Computed values

Compound, Space group, Case, Method, Remark, Result, lab value
CuAgAl₂Se₄, Pc, "superlattice, 2/2 stacking", PET-MAD-S 1.6 (machine-learned potential), -, bulk elastic modulus 60 GPa, -
MoWB₈, Pmmm, "superlattice, 1/1 stacking", DFT-r2SCAN, -, heat of formation -0.1 eV atom⁻¹, -
LaLuGeI₂, -, "free-standing 2D crystal, bilayer, one layer rotated by 180°, I directly above Ge", DFT-HSE06, "doubtful: the run may have ended in a false, metastable or unconverged electronic or spin state", theoretical energy gap 0.3 eV, -
InGaS₂, -, "free-standing 2D crystal, bilayer, 0° twist, S at the hollow site", PBE+D3(BJ), -, a 3.727 angstrom; average nearest-neighbor distance 2.447 angstrom; thickness between the outermost atoms 12.87 angstrom; vertical separation of the two layer centers 7.920 angstrom, -
ScBiSe₂Te, -, "free-standing 2D crystal, bilayer, one layer rotated by 180°, Te directly above Sc", PBE+D3(BJ), doubtful, conduction band minimum below the vacuum level 6.0 eV, -
PtNiSe₂, -, free-standing 2D crystal, DFT (LDA), doubtful, WF 5.3 eV, -
indium(II) sulfide (InS), -, "free-standing 2D crystal, bilayer, 0° twist, S atop S", PBE+D3(BJ), -, a 3.872 angstrom; average nearest-neighbor distance 2.537 angstrom; thickness between the outermost atoms 14.01 angstrom; vertical separation of the two layer centers 8.811 angstrom, -
MgCdZn2O4, P3m1, 1 + 1 superlattice, DFT-PBE, -, average electron effective mass 0.16 m0, -
gallium(II) selenide (GaSe), -, "free-standing 2D crystal, parallel bilayer, Se-on-Ga stacking", PBE+D3(BJ), -, binding energy per unit area between the two layers 0.293 J m⁻², -
TiClF, P63/mmc, -, SCAN, -, density of states N(E) averaged over approximately EF ± 0.4 eV 0.671 states/eV per atom; spin polarization near EF 48.69 %; maximum spin magnetic moment on a single atom 1.015 μB, -
InGaAl₂As₃Sb, P2₁, "superlattice, 2/2 stacking", PET-MAD-S 1.6 (machine-learned potential), -, bulk elastic modulus 60 GPa, -
MoVS₄, P6̄m2, -, vdW-DF-cx, -, net spin moment 0.1 Bohr magnetons per atom, -
2H-tungsten(IV) selenide, -, -, PET-OMat-S+D3(BJ) (machine-learned potential), -, volume per atom 20 Å^3/atom, volume 20.15 Å³/atom (diffraction)
InGaO₃ II, -, -, DFT-PBE, -, harmonic average of the effective mass of holes over crystal directions 1.562 m0, -
Li₂Al₂P₂IBr, P3m1, "superlattice, 1/1 stacking", DFT-PBEsol, -, mass per unit volume 2.788 g/cm^3; average nearest-neighbor distance 2.397 angstrom; a 4.225 angstrom; c-axis length 12.97 angstrom; average nearest-neighbor distance around I (CN = 4) 2.945 angstrom; average nearest-neighbor distance around Br (CN = 4) 2.795 angstrom, -
Ni₂GaAl, P4/mmm, -, WC, -, density of states N(E) averaged over approximately EF ± 0.4 eV 0.449 states/eV per atom, -